Calculated properties

LuPb2 [I4/mmm, No. 139], (110) facet, 10.9 Å thick layer by r2SCAN → D(E) averaged from about 0.2 eV below to about 0.2 eV above E_F 0.829 states/eV per atom
SrScAs [P4/nmm], (101) surface, 11.6 Å film by r2SCAN → D(E) averaged from about 0.2 eV below to about 0.2 eV above E_F 0.789 states/eV per atom
HfIrIn [P-62m, No. 189], (10-10) facet, 22.1 Å thick layer by r2SCAN → D(E) averaged from about 0.2 eV below to about 0.2 eV above E_F 0.395 states/eV per atom
PdAg3 [Pmmn, No. 59], (100) facet, 7.0 Å thick layer by BLYP (remark: doubtful) → D(E) averaged from about 0.2 eV below to about 0.2 eV above E_F 0.343 states/eV per atom
Au2Cu2Sn3Bi [P3m1, No. 156], (11-20) facet, 6.4 Å thick layer by HSE06 (remark: doubtful) → D(E) averaged from about 0.2 eV below to about 0.2 eV above E_F 0.354 states/eV per atom
TiAgIn [P63/mmc, No. 194] by HSE12s → D(E) averaged from about 0.2 eV below to about 0.2 eV above E_F 0.571 states/eV per atom
half-Heusler MgCuSb by r2SCAN → D(E) averaged from about 0.2 eV below to about 0.2 eV above E_F 0.105 states/eV per atom
Ru4Rh3 [P63/m, No. 176], (0001) facet, 10.7 Å thick layer by HSE06 → D(E) averaged from about 0.2 eV below to about 0.2 eV above E_F 0.995 states/eV per atom
YScSi [I4/mmm, No. 139] by HSE06 → D(E) averaged from about 0.2 eV below to about 0.2 eV above E_F 0.837 states/eV per atom
Ba2MnO4 [I4/mmm, No. 139], (001) facet, 13.1 Å thick layer by r²SCAN+rVV10 (remark: not the ground state) → D(E) averaged from about 0.2 eV below to about 0.2 eV above E_F 0.132 states/eV per atom, spin polarization around the Fermi energy 86.48 %, largest atomic spin magnetic moment 2.598 μ_B
Hf2Pd3In [P-3m1, No. 164], (10-10) facet, 8.0 Å thick layer by PBEsol → D(E) averaged from about 0.2 eV below to about 0.2 eV above E_F 0.757 states/eV per atom
U2AsN2 [P-3m1, No. 164] by HSE06 → D(E) averaged from about 0.2 eV below to about 0.2 eV above E_F 0.295 states/eV per atom, spin polarization around the Fermi energy 99.99 %, largest atomic spin magnetic moment 1.279 μ_B [experiment: ordered moment = 1.3 μB (for U, 4.2 K)]
CaPdIn2 [Cmcm, No. 63], (001) facet, 11.6 Å thick layer by r2SCAN → D(E) averaged from about 0.2 eV below to about 0.2 eV above E_F 0.519 states/eV per atom
Ir3RhCo4 [R3m, No. 160], (11-20) facet, 4.0 Å thick layer by PBEsol → D(E) averaged from about 0.2 eV below to about 0.2 eV above E_F 1.528 states/eV per atom, spin polarization around the Fermi energy -26.42 %, largest atomic spin magnetic moment 1.943 μ_B
ThCr2Si2-type RbCo2Se2 by r2SCAN → D(E) averaged from about 0.2 eV below to about 0.2 eV above E_F 0.531 states/eV per atom, spin polarization around the Fermi energy -65.82 %, largest atomic spin magnetic moment 2.231 μ_B [experiment: ordered moment = 0.59 μB (single crystal, for Co, SQUID-VSM magnetisation)]
WRh3Al2, (101) film, approximately 11 Å in thickness, {301}-oriented in the parent tetragonal frame, gallium in place of the outermost aluminum by r2SCAN → D(E) averaged from about 0.2 eV below to about 0.2 eV above E_F 0.447 states/eV per atom